Benchmark for KSCN (Pbcm)

Formation energy
- calculated, PET-OMAD-S (machine-learned potential): -0.426 eV/atom
- calculated, r2SCAN meta-GGA: -0.53 eV/atom
- calculated, MACE-MPA-0 (machine-learned potential): -0.503 eV/atom
- calculated, SevenNet-0 (machine-learned potential): -0.49 eV/atom
- calculated, DFT (PBEsol): -0.431 eV/atom
- calculated, r2SCAN+rVV10: -0.541 eV/atom
- calculated, vdW-DF: -0.659 eV/atom
- calculated, HSE06 hybrid DFT: -0.43 eV/atom
- calculated, LAK: -0.641 eV/atom
- lab: -47 kcal/mol, or -0.51 eV/atom (formation enthalpy, 298 K)

Static dielectric constant
- calculated, r2SCAN meta-GGA: 5.6
- calculated, DFT (PBEsol): 6.225
- lab: 7.9 (295 K, dielectric measurement at 2 MHz)

Volume
- calculated, vdW-DF: 22.42 Å³/atom
- calculated, r2SCAN+rVV10: 20.18 Å³/atom
- calculated, PET-OMat-S (machine-learned potential): 22.25 Å³/atom
- calculated, CHGNet 0.3.0 (machine-learned potential): 22.48 Å³/atom
- calculated, SevenNet-0 (machine-learned potential): 22.25 Å³/atom
- calculated, PET-OMAD-S (machine-learned potential): 20.52 Å³/atom
- calculated, MACE-MPA-0 (machine-learned potential): 22.21 Å³/atom
- calculated, HSE06 hybrid DFT: 21.95 Å³/atom
- calculated, r2SCAN meta-GGA: 20.96 Å³/atom
- calculated, DFT-LDA: 18.56 Å³/atom
- calculated, DFT (PBEsol): 20.5 Å³/atom
- calculated, LAK: 20.39 Å³/atom
- lab: 20.93 Å³/atom (diffraction)